Simulation summary

[r2SCAN+U] Li5VO(PO4)2 (space group Ibam, #72): magnetization M = 0.1 μB per atom
[r²SCAN] Mg3Ru3Ge2Si (space group P-62m, #189): formation enthalpy = -0.4 eV per atom
[r²SCAN] La7Os4C9 (space group C2/m): density of states at the Fermi level with spin-orbit coupling = 0.33 per eV per atom, atomisation energy per atom including spin-orbit effects = 6.73 eV per atom
[r²SCAN] LaRhH2 (space group P4/mmm, #123): average volume of lanthanum atoms by Bader partitioning = 20.9 Å^3, average volume of rhodium atoms by Bader partitioning = 21.5 Å^3, average volume of hydrogen atoms by Bader partitioning = 5.0 Å^3
[r²SCAN] Ag6(PF6)F6 (space group R-3, #148) (remark: elastically unstable): ρ = 5.16 g/cm³
[HSE06] SrY2GeN4 (space group Cmcm, #63): theoretical bandgap = 2.1 eV
[r2SCAN+rVV10 shifted to the HSE06 gap] Na2NpCl6 (space group P42/mnm, #136): RI at 589 nm (polarization ⊥ c) = 1.71, refractive index nc at 589 nm = 1.73
[r²SCAN] K2Zr(AsO4)2 (space group P-3): formation enthalpy = -2.2 eV per atom
[r²SCAN] Pd6Ag2Sn (space group C2/m, #12): volume-normalised absorption cross-section of a small spherical particle in water over 400–700 nm = 21 μm²/μm³, volume-normalised absorption cross-section of a small spherical particle in water over 700–1350 nm = 5.1 μm²/μm³
[r2SCAN+rVV10] C7H6N2S (space group P21/m, #11): cell volume per atom = 10 Å³/atom [measured: volume 10.90 Å³/atom (294 K, diffraction)]
[r2SCAN+rVV10] Y8BTe3Se3 (space group R-3m, #166): ρλ along the worst axis = 50.8 ×10⁻¹⁶ Ω m²
[r²SCAN] Sr5VN5 (space group Pbcm): stiffness matrix element C11 = 146 GPa, stiffness matrix element C12 = 47.1 GPa, stiffness matrix element C13 = 57.5 GPa, stiffness matrix element C22 = 153 GPa, stiffness matrix element C23 = 53.1 GPa, stiffness matrix element C33 = 128 GPa
[r²SCAN] GaAl2CrS6 (space group C2/c, #15): formation enthalpy = -1.0 eV per atom
[r2SCAN+rVV10] C7H10O6 (space group P21, #4): formation enthalpy = -0.6 eV per atom
[r²SCAN] Rh4GeSb3 (space group Pm, #6): modulus of rigidity (G) = 65.9 GPa, E-modulus = 173 GPa, Poisson's ratio (μ) = 0.31, ρ = 9.93 g/cm³, B = 151 GPa, AU = 0.61
[r2SCAN+rVV10] Sr2YAgSe4 (space group P2/m, #10): Ag 4d PDOS per atom integrated over occupied states = 9.9, mean energy of the filled silver 4d states measured from the valence band edge = -2.91 eV, Y 4d PDOS per atom integrated over occupied states = 1.7, Se 4p PDOS per atom integrated over occupied states = 5.1, mean energy of the filled selenium 4p states measured from the valence band edge = -2.43 eV